First-principles data

We ran DFT-LDA on Ca2LaInSi [I4mm] (-1.5% biaxial strain in the (001) plane) and found that its D(E) averaged from about 0.2 eV below to about 0.2 eV above E_F is 1.040 states/eV per atom.

We ran HSE12 on tetragonal AgPtCuAl5 [P4mm] and found that its D(E) averaged from about 0.2 eV below to about 0.2 eV above E_F is 0.231 states/eV per atom.

We ran r²SCAN-L on BaAu [Pnma] (-0.75% uniaxial strain along [010]) and found that its D(E) averaged from about 0.2 eV below to about 0.2 eV above E_F is 0.649 states/eV per atom.

We ran TASK on tetragonal Mg3BN3 [P4/mmm] (under biaxial strain of -2% in the (001) plane) and found that its photon energy at which the absorption coefficient reaches 10 μm⁻¹ is 4.534 eV, its reflectance (589 nm) is 12.12 %, its real part of the complex refractive index at 589 nm is 2.060, its optical constant k at λ = 589 nm is 0.114, its real part of the complex refractive index at 193 nm is 2.161 and its optical constant k at λ = 193 nm is 0.330.

We ran HSE on Si5Ge2Sn3 [Imm2] and found that its computed band gap is 0.51 eV.

We ran GGA-PBEsol on rhombohedral Hf3ZrO8 [R-3m] (at 5 GPa) and found that its mean atomic volume is 10.4 Å3/atom.

We ran r²SCAN on Sc3VC2P2 [P-3m1] and found that its D(E) averaged from about 0.4 eV below to about 0.4 eV above E_F is 0.393 states/eV per atom.

We ran SCAN+rVV10 on AuO2F [C2221] and found that its mean atomic volume is 13.3 Å3/atom.

We ran HISS on AlB2-type MoB2 (+1% strain applied along the [1-100] axis) and found that its mean atomic volume is 8.5 Å3/atom. As measured, unstrained MoB2 (P6/mmm) has a volume of 8.27 Å³/atom (diffraction).

We ran HSE on cubic TaCoCu4 [F-43m] and found that its D(E) averaged from about 0.2 eV below to about 0.2 eV above E_F is 0.130 states/eV per atom.

We ran mTASK on tetragonal Sn2ZrPbO6 [P4mm] (at 7.5 GPa) and found that its average electron effective mass is 0.33 m0.

When ZrMo3Se2Te6 [P3m1] (on the lattice of TiMo3Se2Te6) is calculated with vdW-DF2, the D(E) averaged from about 0.4 eV below to about 0.4 eV above E_F is 0.318 states/eV per atom.

We ran r²SCAN on cubic LiZrPdGa [P-43m] (at the lattice parameters of LiZrPdAl) and found that its D(E) averaged from about 0.4 eV below to about 0.4 eV above E_F is 0.264 states/eV per atom.

When orthorhombic La2Lu2SiGeO [Cmmm] is calculated with r²SCAN, the mean atomic volume is 23.2 Å3/atom.

We ran rMS-RPBEl on hexagonal TiC [P6_3/mmc] (at 2 GPa) and found that its computed band gap is 0.00 eV.

When hexagonal CsBrF2 [P6_3/mmc] is calculated with BEEF-vdW, the heat of formation is -1.94 eV per atom.

We ran r²SCAN on tetragonal CaTiPb2O6 [P4mm] and found that its mean atomic volume is 14.1 Å3/atom.

We ran rVV10 on trigonal Rh5Ni [P-3m1] and found that its magnetic moment per atom is 0.14 μB per atom.

When cubic Zn4P6N12S [I-43m] (uniaxial ε_[111] = -4.5%, ε_⊥ = 0) is calculated with PET-OMAD-S+D3(BJ) (machine-learned potential), the energy difference ΔE with respect to the unstrained lattice is 21.87 meV per atom and the uniaxial normal stress (compression negative) is -13.37 GPa.

We ran GGA-PBEsol on tetragonal MnFe6Co [P4/mmm] (-0.75% strain applied along the [001] axis) and found that its magnetic moment per atom is 1.99 μB per atom.

We ran HSE on tetragonal β-Bi2O3 and found that its computed lowest direct band-gap energy E_dir is 2.822 eV. In experiments on it, the band gap is 2.58 eV (β, tetragonal).

When trigonal MoSn2S2Se4 [P3m1] is calculated with HSE, the computed band gap is 0.00 eV.

When L21 ZrCo2Al (at the lattice parameters of ZrCo2Ga) is calculated with rev-vdW-DF2+SOC, the D(E) averaged from about 0.2 eV below to about 0.2 eV above E_F is 0.531 states/eV per atom, the maximum site-projected spin moment is 0.536 μ_B and the highest atom-resolved orbital moment m_L in absolute value is 0.016 μ_B.

We ran DSH on MgAl2O4 spinel (+0.75% strain applied along the [111] axis) and found that its computed band gap is 8.94 eV.